Simulation summary

Calculations on the nickel gallium silicide Ni2GaSi in P4/mmm, tetragonal with r²SCAN yield a unit-cell edge length a of 2.787 Å, a c of 5.870 Å, a mass density of 7.837 g/cc, a mean NN distance of 2.411 Å and a minimum nearest-neighbour distance of 2.360 Å. Calculations on the N_O defect (site 5 of 7) in BaH2SiP4O14 in P-1, triclinic (7.14% N doping) with HSE yield a unit-cell edge length a of 4.663 Å, a cell length b of 6.589 Å, a c of 9.192 Å, an average nearest-neighbor distance at the doped site of 1.034 Å and a change in cell volume per atom of 0.632 %. With HSE, we obtain for NaScGe2O6 pyroxene a unit-cell edge length a of 10.26 Å, a cell length b of 9.173 Å, a c of 5.617 Å, a mass density of 4.089 g/cc, a mean NN distance of 1.834 Å and a conventional-cell β of 108.1 °. When it is measured, a = 10.171, b = 9.155, c = 5.572 Å (single crystal, 293 K, single-crystal X-ray diffraction, on the paper's own axes). With HSE06+D3, we obtain for PdSe6I2 in P-1, triclinic a unit-cell edge length a of 4.716 Å, a cell length b of 7.752 Å, a c of 8.248 Å, a mass density of 5.128 g/cc, a mean NN distance of 2.413 Å and an avg. interlayer spacing of 6.675 Å. With r²SCAN, we obtain for the Co-Al compound CoAl5 in P-3m1, trigonal a unit-cell edge length a of 2.789 Å, a c of 13.04 Å, a mass density of 3.663 g/cc, a mean NN distance of 2.619 Å and a minimum nearest-neighbour distance of 2.450 Å. With r²SCAN, we obtain for Sc6GeS5 in C2/m, monoclinic a unit-cell edge length a of 6.448 Å, a cell length b of 11.18 Å, a c of 6.449 Å, a mass density of 3.809 g/cc, a mean NN distance of 2.629 Å and a conventional-cell β of 109.4 °. With r²SCAN, we obtain for the P_As defect in RbAu2AsS4 in I222, orthorhombic (1/4 substitution) a unit-cell edge length a of 6.197 Å, a cell length b of 8.103 Å, a c of 8.696 Å, a mean distance between the dopant and its 4 nearest neighbours of 2.077 Å and a change in cell volume per atom of -1.014 %. Calculations on the In_Hg defect in AgCuHgGeSe4 in I-4, tetragonal (1/4 substitution) with r²SCAN yield a unit-cell edge length a of 5.956 Å, a c of 11.28 Å, a mean distance between the dopant and its 4 nearest neighbours of 2.678 Å and a change in cell volume per atom of 0.706 %. Calculations on the Zr_Ca defect in Ca-Mg-Y-Au compound CaMgY2Au4 in R-3m, rhombohedral (1/4 substitution) with r²SCAN yield a unit-cell edge length a of 4.965 Å, a c of 24.34 Å, a mean distance between the dopant and its 8 nearest neighbours of 2.895 Å and a change in cell volume per atom of -0.358 %. Calculations on Te substituting for Se (site 2 of 5) in Nb2Mo2S3Se5 in P3m1 (1 in 15) with r2SCAN+rVV10 yield a unit-cell edge length a of 3.347 Å, a c of 25.56 Å, a mean distance between the dopant and its 3 nearest neighbours of 2.719 Å and a change in cell volume per atom of 0.997 %. With HSE, we obtain for the calcium hafnium sulfide CaHfS3 in Pnma, orthorhombic a unit-cell edge length a of 6.995 Å, a cell length b of 9.571 Å, a c of 6.546 Å, a mass density of 4.770 g/cc, a mean NN distance of 2.587 Å and a minimum nearest-neighbour distance of 2.528 Å. As measured, it has a = 6.98, b = 9.54, c = 6.52 Å (quoted experimental cell, on the paper's own axes). With r²SCAN, we obtain for the In_Ta defect in barium tantalum niobium oxide Ba2TaNbO6 in Fm-3m, cubic (1/4 substitution) a unit-cell edge length a of 8.229 Å, a mean distance between the dopant and its 6 nearest neighbours of 2.134 Å and a change in cell volume per atom of 1.174 %. Calculations on the S_Se defect (site 4 of 6) in magnesium cadmium zinc selenide MgCd3Zn2Se6 in Cm, monoclinic (1/18 substitution) with r²SCAN yield a unit-cell edge length a of 15.57 Å, a cell length b of 4.183 Å, a c of 10.01 Å, a mean distance between the dopant and its 4 nearest neighbours of 2.509 Å and a change in cell volume per atom of -0.722 %. Calculations on the La-Au-Ag compound LaAu2Ag2 in I4/mmm, tetragonal with r²SCAN yield a unit-cell edge length a of 4.061 Å, a c of 13.43 Å, a mass density of 11.23 g/cc, a mean NN distance of 2.882 Å and a minimum nearest-neighbour distance of 2.783 Å. With r²SCAN, we obtain for In substituting for Ag in PtAg3 in Pm-3m (1 in 24) a unit-cell edge length a of 4.058 Å, a mean distance between the dopant and its 12 nearest neighbours of 2.878 Å and a change in cell volume per atom of 0.422 %. With r²SCAN, we obtain for the Si_Nb defect (next to 5 Au and 9 Nb) in Nb-Au compound Nb3Au2 in I4/mmm, tetragonal (3.7% Si doping) a unit-cell edge length a of 3.390 Å, a c of 15.34 Å, a mean distance between the dopant and its 14 nearest neighbours of 3.020 Å and a change in cell volume per atom of -0.344 %. Calculations on InAl2NAs2 in Cm, monoclinic with r²SCAN yield a unit-cell edge length a of 12.69 Å, a cell length b of 3.744 Å, a c of 5.322 Å, a mass density of 4.761 g/cc, a mean NN distance of 2.155 Å and a conventional-cell β of 113.4 °. With r²SCAN, we obtain for the W-Pt-Al compound W6PtAl in Pm-3, cubic a unit-cell edge length a of 4.995 Å, a mass density of 17.65 g/cc, a mean NN distance of 2.545 Å and a mean interatomic distance between tungsten and its 14 nearest neighbouring atoms of 2.903 Å. Calculations on Si6GeSn5 in Cm with r²SCAN yield a unit-cell edge length a of 11.63 Å, a cell length b of 4.142 Å and a c of 13.94 Å. With r²SCAN, we obtain for Y substituting for La in LaCuHf2N4 in Cmcm (1 in 6) a unit-cell edge length a of 3.293 Å, a cell length b of 10.92 Å, a c of 11.19 Å, a mean distance between the dopant and its 2 nearest neighbours of 2.321 Å and a change in cell volume per atom of -0.808 %. With r²SCAN, we obtain for the Ti-Ag compound Ti3Ag2 in I4/mmm, tetragonal a unit-cell edge length a of 3.192 Å and a c of 16.64 Å. Calculations on braggite (PdPt3S4) with r²SCAN yield a unit-cell edge length a of 6.444 Å and a c of 6.612 Å. Calculations on Ga5AlP2As4 in Pmm2, orthorhombic with r²SCAN yield a unit-cell edge length a of 3.959 Å, a cell length b of 3.959 Å and a c of 16.77 Å. With r²SCAN, we obtain for the Lu_La defect in lanthanum scandium oxide LaSc3O6 in R3, rhombohedral (1/4 substitution) a unit-cell edge length a of 5.513 Å, a c of 14.31 Å, a mean distance between the dopant and its 3 nearest neighbours of 2.190 Å and a change in cell volume per atom of -1.106 %.